At the PET-OMat-S (machine-learned potential) level, Fe₂ZrGa₂ (I4/mmm) (remark: without LO-TO splitting) shows a highest phonon wavenumber at q = 0 (without LO–TO splitting) of 272 1/cm.

According to r²SCAN, germanium carbide (P3m1) (pressure: 20 GPa) (remark: without LO-TO splitting) has a highest phonon wavenumber at q = 0 (without LO–TO splitting) of 867 1/cm.

At the PET-OMat-S (machine-learned potential) level, Zn₃CuO (Pm-3m) (remark: without LO-TO splitting) shows a highest phonon wavenumber at q = 0 (without LO–TO splitting) of 360 1/cm.

According to PET-OMat-S (machine-learned potential), Pd3Au2In2 (C2/m) (remark: without LO-TO splitting) has a highest phonon wavenumber at q = 0 (without LO–TO splitting) of 163 1/cm.

According to PET-OMat-S (machine-learned potential), Mg4Pd3Cu (R-3m) (remark: without LO-TO splitting) has a highest phonon wavenumber at q = 0 (without LO–TO splitting) of 278 1/cm.

At the r²SCAN level, Mn₂FeRh₂CoAl₂ (P-4m2) (remark: doubtful: the run may have ended in a false, metastable or unconverged electronic or spin state; without LO-TO splitting) shows a highest phonon wavenumber at q = 0 (without LO–TO splitting) of 333 1/cm.

At the HSE level, RhCu₇ (Fm-3m) (remark: without LO-TO splitting) shows a highest phonon wavenumber at q = 0 (without LO–TO splitting) of 256 1/cm.

According to rVV10, La₂GeBr₂ (R-3m) (remark: without LO-TO splitting) has a highest phonon wavenumber at q = 0 (without LO–TO splitting) of 177 1/cm.

At the PET-MAD-S 1.6 (machine-learned potential) level, La₂GaTe (R-3m) (remark: without LO-TO splitting) shows a highest phonon wavenumber at q = 0 (without LO–TO splitting) of 122 1/cm.

According to MACE-MPA-0 (machine-learned potential), HfRh₄Zn₂Si (P4/mmm) (remark: without LO-TO splitting) has a highest phonon wavenumber at q = 0 (without LO–TO splitting) of 281 1/cm.

According to r²SCAN, Ta6FeBi2 (P-62m) (remark: without LO-TO splitting) has a highest phonon wavenumber at q = 0 (without LO–TO splitting) of 242 1/cm.

At the HSE level, Ba5Mg (P-62m) (remark: without LO-TO splitting) shows a highest phonon wavenumber at q = 0 (without LO–TO splitting) of 85 1/cm.

At the GGA-PBEsol level, zinc selenide (P6₃mc) (remark: without LO-TO splitting) shows a highest phonon wavenumber at q = 0 (without LO–TO splitting) of 245 1/cm. As measured, ZnSe (zinc blende, F-43m) has a highest zone-centre phonon of 205 cm⁻¹ (powder, 300 K, Raman scattering).

At the PET-OMAD-S (machine-learned potential) level, Mg₂Sn₂S₃Se (R-3m) (remark: without LO-TO splitting) shows a highest phonon wavenumber at q = 0 (without LO–TO splitting) of 329 1/cm.

At the GGA-PBEsol level, CaAl₂ZrO₆ (R32) (remark: without LO-TO splitting) shows a highest phonon wavenumber at q = 0 (without LO–TO splitting) of 778 1/cm.

At the GFN1-xTB (tight binding) level, Pd₇Au (Fm-3m) (remark: without LO-TO splitting) shows a highest phonon wavenumber at q = 0 (without LO–TO splitting) of 190 1/cm.